KSrCO3F (No. 187), -1% biaxial strain parallel to (0001) | PBE | unit-cell parameter a: 5.274 Å | lattice parameter c: 4.785 Å | theoretical density: 2.964 g/cm3 | mean nearest-neighbor separation: 1.850 Å | minimum first-shell distance around Sr: 2.392 Å | maximum first-shell bond length around strontium: 2.646 Å [measured: unstrained KSrCO3F (P-6m2): a = 5.26, c = 4.696 Å]
KCrVO5 (No. 31) | PBE+U | unit-cell parameter a: 3.848 Å | cell parameter along the b axis: 5.885 Å | lattice parameter c: 10.91 Å
1T-PtSe2 (P-3m1), -3% biaxial strain in the (0001) plane | PBE+D3(BJ) | unit-cell parameter a: 3.659 Å | lattice parameter c: 5.046 Å | theoretical density: 10.02 g/cm3 | mean nearest-neighbor separation: 2.504 Å | minimum first-shell distance around Se: 2.504 Å | maximum first-shell bond length around selenium: 2.504 Å [measured: unstrained PtSe2 (CdI2 type, P-3m1): a = 3.73, c = 5.07 Å (X-ray diffraction); unstrained PtSe2 (P-3m1): density 9.53 g/cm³]
Mn3PtO (P-4m2) | r²SCAN | unit-cell parameter a: 3.989 Å | lattice parameter c: 4.228 Å | theoretical density: 9.279 g/cm3 | mean nearest-neighbor separation: 2.186 Å | minimum first-shell distance around Mn: 1.998 Å | maximum first-shell bond length around manganese: 2.114 Å
Pb2SbNbO6 (No. 38), +1.2% biaxial strain parallel to (001) | PBEsol | unit-cell parameter a: 8.182 Å | cell parameter along the b axis: 6.187 Å | lattice parameter c: 6.165 Å | theoretical density: 7.716 g/cm3 | mean nearest-neighbor separation: 2.064 Å | minimum first-shell distance around Nb: 1.849 Å
HfW2N3 (No. 10), 10 GPa | PBE | unit-cell parameter a: 5.244 Å | cell parameter along the b axis: 2.952 Å | lattice parameter c: 8.077 Å | theoretical density: 15.63 g/cm3 | mean nearest-neighbor separation: 2.156 Å | minimum first-shell distance around Hf: 2.181 Å
ordered ScTa0.5Nb0.5O4 (No. 3), under uniaxial strain of -0.75% in the [001] direction | r²SCAN | unit-cell parameter a: 4.838 Å | cell parameter along the b axis: 5.705 Å | lattice parameter c: 5.076 Å | theoretical density: 5.830 g/cm3 | mean nearest-neighbor separation: 1.949 Å | minimum first-shell distance around O: 1.878 Å
O3-NaScO2, -1.5% biaxial strain parallel to (0001) | PBEsol | unit-cell parameter a: 3.103 Å | lattice parameter c: 16.34 Å | theoretical density: 3.654 g/cm3 | mean nearest-neighbor separation: 2.185 Å | minimum first-shell distance around O: 2.112 Å | maximum first-shell bond length around oxygen: 2.112 Å [measured: unstrained NaScO2 (R-3m): a = 3.166, c = 16.27 Å (diffraction)]
In2Ga2Al3P7 (I-4m2) | PBEsol | unit-cell parameter a: 3.940 Å | lattice parameter c: 39.04 Å | theoretical density: 3.653 g/cm3 | mean nearest-neighbor separation: 2.393 Å
CdAuSb (No. 129), 1 GPa | LDA | unit-cell parameter a: 5.033 Å | lattice parameter c: 5.562 Å | theoretical density: 10.16 g/cm3 | mean nearest-neighbor separation: 2.783 Å | minimum first-shell distance around Sb: 2.787 Å | maximum first-shell bond length around antimony: 2.973 Å
Nb2VRu5B2 (No. 127) | PBE | unit-cell parameter a: 9.342 Å | lattice parameter c: 2.969 Å
ZnSiN2 (No. 187) | r2SCAN+D3(BJ) | unit-cell parameter a: 3.121 Å | lattice parameter c: 5.403 Å | theoretical density: 4.424 g/cm3 | mean nearest-neighbor separation: 1.802 Å
HfZrMo4 (F-43m) | PBEsol | unit-cell parameter a: 7.514 Å | theoretical density: 10.23 g/cm3 | mean nearest-neighbor separation: 2.809 Å | minimum first-shell distance around Zr: 3.115 Å | maximum first-shell bond length around zirconium: 3.253 Å
PbCdS2 (No. 160) | LDA | unit-cell parameter a: 4.119 Å | lattice parameter c: 23.10 Å | theoretical density: 5.633 g/cm3 | mean nearest-neighbor separation: 2.570 Å
NaFeSn2O6 (C2/c), -1.6% biaxial strain in the (001) plane | r²SCAN (remark: not the ground state) | unit-cell parameter a: 11.33 Å | cell parameter along the b axis: 8.841 Å | lattice parameter c: 5.852 Å | theoretical density: 5.015 g/cm3 | mean nearest-neighbor separation: 2.010 Å | minimum first-shell distance around Fe: 2.008 Å
Zr2CN (P4/mmm) | PBE | unit-cell parameter a: 3.290 Å | lattice parameter c: 4.654 Å | theoretical density: 6.870 g/cm3 | mean nearest-neighbor separation: 2.327 Å
AgCuCl2 (No. 156), -2.4% biaxial strain parallel to (0001) | PBE | unit-cell parameter a: 3.844 Å | lattice parameter c: 7.080 Å | theoretical density: 4.443 g/cm3 | mean nearest-neighbor separation: 2.368 Å | minimum first-shell distance around Cl: 2.282 Å | maximum first-shell bond length around chlorine: 2.533 Å
Li2NbBiO6 (No. 148) | PBE | unit-cell parameter a: 5.266 Å | lattice parameter c: 14.46 Å | theoretical density: 5.905 g/cm3 | mean nearest-neighbor separation: 1.988 Å
LaTe3 (Cmcm), +1% uniaxial strain along [010] | PBE+D3(BJ) | unit-cell parameter a: 4.376 Å | cell parameter along the b axis: 26.27 Å | lattice parameter c: 4.368 Å | theoretical density: 6.901 g/cm3 | mean nearest-neighbor separation: 3.161 Å | minimum first-shell distance around Te: 3.091 Å [measured: LaTe3 (Cmcm): a = 4.392, b = 26.245, c = 4.417 Å (powder XRD, on the paper's own axes); unstrained LaTe3 (orthorhombic (pseudotetragonal), Cmcm): density 6.88 g/cm³]
Al2Te3 (No. 169), 2 GPa | LDA | unit-cell parameter a: 7.171 Å | lattice parameter c: 19.21 Å | theoretical density: 5.087 g/cm3 | mean nearest-neighbor separation: 2.587 Å | average of the 3 shortest interatomic distances from the Te site: 2.669 Å [measured: Al2Te3 (defect wurtzite) at ambient pressure: density 4.5 g/cm³]
Sr2HfTiO6 (P4/m) | PBE | unit-cell parameter a: 5.667 Å | lattice parameter c: 4.086 Å | theoretical density: 6.297 g/cm3 | mean nearest-neighbor separation: 2.132 Å
Ta3W4Ag (No. 6), 15 GPa | PBE | unit-cell parameter a: 2.712 Å | cell parameter along the b axis: 4.557 Å | lattice parameter c: 10.44 Å | theoretical density: 17.92 g/cm3 | mean nearest-neighbor separation: 2.703 Å | minimum first-shell distance around Ta: 2.712 Å
In6Ga6TeS2Se9 (No. 157) | PBE+D3(BJ) | unit-cell parameter a: 6.724 Å | lattice parameter c: 16.58 Å | theoretical density: 5.141 g/cm3 | mean nearest-neighbor separation: 2.553 Å | minimum first-shell distance around In: 2.518 Å | maximum first-shell bond length around indium: 2.796 Å
Ga3As2Sb (P3m1) | PBEsol | unit-cell parameter a: 4.113 Å | lattice parameter c: 10.08 Å | theoretical density: 5.407 g/cm3 | mean nearest-neighbor separation: 2.479 Å